Calculated properties

GaAuCa2 (space group Fm-3m)
functional: HSE06
atomic volume: 24.5 Å³ per atom

Sr3As2 (space group P-3m1)
functional: PET-MAD-S 1.6 (machine-learned potential)
remark: doubtful: it relaxed to a cell whose proportions differ from the given one's by over 8%
shear modulus (VRH average): 14.94 GPa
Young's modulus E in the Hill approximation: 38.60 GPa
c11: 66.77 GPa
c12: 29.80 GPa
c13: 29.69 GPa
c33: 25.47 GPa

α-plumbic oxide (space group Pbcn), ε = +1% along [100], all other strain components zero
functional: PBEsol
energy relative to the unstrained structure: 0.802 meV/atom
uniaxial tensile stress (negative in compression): 1.859 GPa

VTi2SiC4 (space group P3m1)
functional: WC
D(E) averaged from about 0.2 eV below to about 0.2 eV above EF: 0.351 states/eV per atom

WVS4 (space group Amm2), lattice parameters set to NbWS4 values
functional: vdW-DF-cx
D(E) averaged from about 0.2 eV below to about 0.2 eV above EF: 0.357 states/eV per atom
spin polarisation near the Fermi level: -44.20 %
maximum atom-resolved spin moment: 0.659 Bohr magnetons

Al2Ag2La (space group I4/mmm), ε = +3% along [110], all other strain components zero
functional: HSE06
D(E) averaged from about 0.2 eV below to about 0.2 eV above EF: 0.450 states/eV per atom
energy relative to the unstrained structure: 6.714 meV/atom
uniaxial tensile stress (negative in compression): 3.136 GPa

SrPt2Al (space group R-3m)
functional: PBEsol
enthalpy of formation: -0.85 eV/atom

palladium diselenide (PdSe2) (space group Pbca), [100] axis strained uniaxially by +2%
functional: optB86b-vdW
atomic volume: 20.2 Å³ per atom
experiment: unstrained PdSe2 (Pbca): volume = 21.20 Å³/atom (diffraction)